Simulation summary

| compound | symmetry | case | experiment | theory | result |
|---|---|---|---|---|---|
| NdBeSi (10-12) | P6_3/mmc | - | - | r2SCAN | work function φ 3.5 eV |
| RbAcTiO4 | P2_12_12_1 | - | - | DD-r2SCANH with spin-orbit coupling | calculated bandgap energy 7.2 eV |
| TiN: the TiN(001) surface with 1 Cl and 2 O added, and 1 N removed, structure d2e683 | - | - | - | PBEsol | total energy change from the initial state 0.23 eV |
| Al8Ga28N36 containing strontium as an impurity | - | - | - | HSE06 with charge correction, and PBE+U band edges corrected to HSE06 | defect energy level relative to the valence band maximum 1.185 eV; energy of the luminescence band 2.02 eV |
| Nd2ZrC2Se (10-10) | P6_3/mmc | - | - | r2SCAN | surface energy 1.1 J/m2 |
| Pd3Ga7 | Im-3m | spin polarisation off | - | r2SCAN | crystal density 7.92 g/cm³; cohesive energy Ec 3.64 eV atom⁻¹; electronic density of states at the Fermi level N(EF) 0.204 per eV per atom |
| Zn2ZrTiN4 | Pm | - | - | HSE06+D3 | calculated Eg^dir 2.78 eV; crystal density 6.09 g/cm³ |
| lithium nitridotungstate | P4_2/nmc | - | - | r2SCAN+rVV10 | formation energy from the elements -0.9 eV atom⁻¹ |
| Rb2Si3B2O10 | Fdd2 | F on O's site | - | r2SCAN, against HSE06's band edges | donor transition level of the dopant below the conduction-band minimum 1.61 eV; acceptor level above the VBM 5.70 eV; deepest defect transition level, from the nearer of the VBM and CBM 1.61 eV |
| zirconium monochloride | R-3m | - | - | vdW-DF-cx | E_exfol 17.6 meV Å⁻² |
| BaMgPt | P4/nmm | - | - | r2SCAN | formation energy from the elements -0.8 eV atom⁻¹ |
| BaCdO2 | Pnma | - | - | r2SCAN+rVV10 | net magnetization 0.0 μB per atom |
| cesium oxide | P-3m1 | - | Cs2O (R-3m): band gap = 2.0 eV (approximate) | HSE06+D3 | calculated bandgap energy 2.4 eV |
| ReO(PO4) | P4/n | - | - | r2SCAN | calculated bandgap energy 1.0 eV |
| K4Na6Ba2O7 | P-3m1 | - | - | r2SCAN | crystal density 3.31 g/cm³; formation energy with respect to competing phases 29 meV/atom; cohesive energy Ec 3.34 eV atom⁻¹ |
| SrNi2Sb2 | I4/mmm | - | - | r2SCAN+rVV10 | cell volume per atom 21 Å³ per atom |
| BiCuMnO6 | P312 | - | - | r2SCAN | crystal density 7.32 g/cm³; formation energy with respect to competing phases 94 meV/atom; cohesive energy Ec 4.08 eV atom⁻¹; electronic density of states at the Fermi level N(EF) 0.06 per eV per atom |
| C in Al46In2N48 at +2% strain | - | - | - | r2SCAN (Freysoldt) | depth of the (+/−) level 1.21 eV; U_eff 0.860 eV |
| CsCaP | P4/nmm | - | - | HSE06 | calculated Eg^dir 2.62 eV |
| B(C(F)(F)C(F)(F)F)FCl, 150 °C | - | - | - | B3LYP-D3(BJ) energies with OrbMol vibrations in transition-state theory | log₁₀ of the selectivity S for oxide -3.12 |
| In2O3: In2O3 with 1 N and 2 H added, in charge state −1, structure 8e8e2e | - | - | - | r2SCAN | total energy change from the initial state -3.09 eV |
| Hf2Br7 | P-1 | spin polarisation off | - | vdW-DF-cx | cell volume per atom 31 Å³ per atom |
| ytterbium | Fm-3m | - | Yb (P63/mmc): volume = 41.63 Å³/atom (diffraction) | r2SCAN+rVV10 | cell volume per atom 34 Å³ per atom |
| Pd2ZrAl | R-3m | - | - | r2SCAN | crystal density 8.08 g/cm³; formation energy with respect to competing phases 17 meV/atom; cohesive energy Ec 5.21 eV atom⁻¹; electronic density of states at the Fermi level N(EF) 0.71 per eV per atom |